Computed values

Crystal; Space group; System; Method; Remark; Result; observed
wolframite-type TaScO4; -; (010) surface, 5.7 Å film; B3LYP; -; valence band maximum below the vacuum level 8.45 eV; -
B1 RbBr; -; substitutional S on the Br site, 12.5% S; r²SCAN; -; "lattice parameter a 6.913 Å; average of the 6 shortest interatomic distances from the doping site 3.441 Å; relative variation of the volume per atom -0.605 %"; -
FeCoBaAs2; I-4m2; (100) surface, 7.7 Å film; BLYP; doubtful; work function 2.69 eV; -
Ca7Sr; P-6m2; -; PET-OMAD-S (machine-learned potential); -; "polycrystalline shear modulus in the Voigt-Reuss-Hill approximation 7.78 GPa; E_Hill 20.25 GPa; frequency of the highest optical mode at Γ in the computed cell 149.3 cm-1; ΔH_mix from the P63/mmc end members Sr and Ca 7.444 meV/atom; Poisson's ratio (Voigt–Reuss–Hill average) 0.301; longitudinal acoustic velocity (polycrystalline average) 3.870 km/s"; -
tetragonal InTe; I4/mcm; (101) surface, 5.5 Å film; rev-vdW-DF2; -; valence band maximum below the vacuum level 4.74 eV; -
zinc-blende AlP; -; (110) surface, 7.7 Å film; HSE06; -; calculated smallest valence-to-conduction band gap at the same k-point 2.552 eV; bulk AlP (F-43m): smallest direct gap = 3.62 eV (experimental value from Madelung's handbook)
NbMnP; Pnma; (010) surface, 7.1 Å film; RPBE; -; work function 4.18 eV; -
Sb2SeTe2; -; isolated sheet; HSE06; doubtful; valence band maximum below the vacuum level 5.28 eV; -
HfTiSSe3; C2/m; -; rev-vdW-DF2; -; enthalpy of formation -1.33 eV/atom; -
HgZnSSe; R3m; neutral Se-on-S antisite, 28-atom cell; PBE; -; "average displacement of first-nearest-neighbor atoms away from the defect site 0.087 Å; maximum atomic displacement in the host lattice 0.108 Å"; -
Nb2Y3La3O14; C2; -; r²SCAN; -; enthalpy of formation -3.66 eV/atom; -
TaN; -; (11-20) film, about 7 Å thick; HSE06; doubtful: this k-mesh is coarse for a metal; work function 4.57 eV; -